| Formula | Symmetry | Case | Theory | Remark | Result | experimental value |
|---|---|---|---|---|---|---|
| V7(BO3)8 | P1 | - | r2SCAN+U | - | largest atomic moment 1.58 μB; magnetisation 0.36 T; lead of parallel spins over the best other order 2 meV per magnetic atom | - |
| LiVO$_3$ | C2/c | - | DFT (r2SCAN) | - | density 2.73 g/cm³; energy above competing phases -7 meV/atom; cohesive energy 5.48 eV/atom | density = 3.0005 g/cm³ (monoclinic) |
| Li$_4$Cr$_5$F$_{30}$ | P$\bar{1}$ | (001)-oriented surface | r2SCAN+U+rVV10 | - | surface energy 0.17 J/m² | - |
| weberite Cd$_2$Sb$_2$O$_7$ | - | - | r2SCAN+rVV10 | - | formation energy -1.60 eV per atom | - |
| LiSrLaMg$_3$N$_4$ | C2/m | - | DFT (r2SCAN) | - | bulk modulus 108 GPa | - |
| In3Al5O12 | Ia-3d | - | DFT (r2SCAN) | - | density 5.38 g/cm³; energy above competing phases 48 meV/atom; cohesive energy 5.68 eV/atom | - |
| 1T-TaSe$_2$ | P$\bar{3}$m1 | - | DFT (r2SCAN) | - | volume 23.2 Å³ per atom | TaSe2 (P63/mmc): volume = 21.67 Å³/atom (diffraction) |
| GdMg$_7$Hg$_{24}$PTe$_{31}$ | R3m | - | hybrid DFT (HSE06) | - | theoretical band gap 0.84 eV | - |
| GeSb2O7 | C2/c | - | DFT (r2SCAN) | - | magnetic moment 0.00 μB per atom | - |
| Ti2PtB3 | P-3m1 | (0001) surface, sites: 1 | RPA, on RPBE's structures | - | adsorption energy of H in the RPA 0.05 eV; adsorption energy of OH in the RPA 0.74 eV; adsorption energy of H less that of OH in the RPA -0.69 eV | - |
| La$_4$YON$_4$ | I4/m | (310)-oriented surface | r2SCAN+rVV10 | - | work function 1.80 eV | - |
| Sr$_3$Se$_2$Br$_2$ | R$\bar{3}$m | - | r2SCAN+rVV10 | - | formation energy -2.37 eV per atom | - |
| rhombohedral BaBiO$_3$ | R$\bar{3}$ | - | DFT (r2SCAN) | - | density 7.90 g/cm³; energy above competing phases -20 meV/atom; cohesive energy 4.56 eV/atom | BaBiO3 (orthorhombic): density = 7.88 g/cm³ |
| HoCuZn$_2$O$_4$ | P$\bar{3}$m1 | - | hybrid DFT (HSE06) | 4f levels left out | theoretical band gap 2.77 eV | - |
| BaAl$_2$HfO$_6$ | C2/c | - | hybrid DFT (HSE06) | - | theoretical least direct gap 6.59 eV | - |
| ScHf$_2$Ge$_4$VSe$_{12}$ | P3 | - | r2SCAN+rVV10 | the magnetic order is undecided | largest atomic moment 1.99 μB; magnetisation 0.05 T; size of the spin polarisation at Fermi level 63 %; lead of parallel spins over the best other order 0.0 meV per magnetic atom | - |